Calculated properties

C10H6P4O4 (Fmmm) was studied in v2-sregTM, where its harmonic mean of the directional hole effective masses equals 0.225 m_0.
Within LAK, PtAu15 (P-6m2) is found to have an E_form of 0.01 eV/atom.
Within SevenNet-l3i5 (machine-learned potential), CaRuO4 (I41/amd) is found to have a cell volume per atom of 15.6 Å3/atom.
Within DFT (LDA), cubic TiAl3 is found to have an elastic constant C44 of 87.28 GPa, a Poisson's ratio (Hill) of 0.227, a longitudinal wave velocity of the polycrystalline aggregate of 7.891 km/s, a transverse sound velocity vt of the polycrystalline aggregate of 4.688 km/s and a θD from elastic constants of 627.5 K. Experimentally, TiAl3 (I4/mmm) has a Poisson's ratio of 0.18. Experimentally, TiAl3 (I4/mmm) has a Debye temperature of 681 K (single crystal, 295 K, from elastic constants, ultrasonic velocities).
V4Co5Sb5 (I-4) (-1% biaxial strain in the (100) plane) was studied in mBJ, where its calculated energy band gap equals 0.88 eV.
Within DFT-HSE06, Cd4Mg3S2Se5 (R3m) (-1.2% biaxial strain parallel to (11-20)) is found to have a cell volume per atom of 20.8 Å3/atom.
Li2BaCrO4 (I-42m) (up-up-down-down spin configuration) was studied in DFT-PBEsol, where its magnetic moment per atom equals 0.00 μB/atom.
stannite Cu2CdGeSe4 (I-42m) (-4.5% biaxial (100) strain at constant perpendicular cell length) was studied in SOGGA (remark: doubtful: the gap is so narrow that the bands may be crossed or inverted), where its calculated Eg^dir equals 0.045 eV. Experiment gives unstrained Cu2CdGeSe4 (tetragonal stannite, I-42m) a band gap of 1.2 eV (single crystal, 300 K, optical absorption).
Within DFT-HSE06, Sc3Ir2Hg3 (P-62m) is found to have a D(E) averaged from about 0.2 eV below to about 0.2 eV above EF of 0.461 states/eV per atom, a GH of 49.14 GPa, a Young's modulus (Voigt–Reuss–Hill average) of 128.6 GPa, an elastic constant C11 of 184.0 GPa, an elastic constant C12 of 96.17 GPa and an elastic constant C13 of 65.02 GPa.
Fe5Co2Pd (I-4m2) (+1.5% biaxial strain in the (001) plane) was studied in SevenNet-0 (machine-learned potential) (remark: doubtful: it relaxed to a cell whose proportions differ from the given one's by over 8%), where its cell volume per atom equals 12.0 Å3/atom.
AuPbTeF (P4/nmm) was studied in DFT-r2SCAN, where its E_form equals -1.00 eV/atom.
D019 Fe3Ge (P63/mmc) (+2.4% uniaxial strain along [0001]) was studied in DFT-PBEsol, where its mean lateral strain ε_lat equals -0.537 %.